Crystal; Symmetry; System; Theory; Result; experiment
BiSb5Te9; -; ultrathin sheet, -2% in-plane uniaxial strain perpendicular to the shortest lattice vector; GGA-PBE; theoretical VBM–CBM gap 0.7 eV; -
Ti; P6/mmm; -; DFT-LDA; K0 127 GPa; bulk modulus 107 GPa (equation of state from high pressure-temperature diffraction)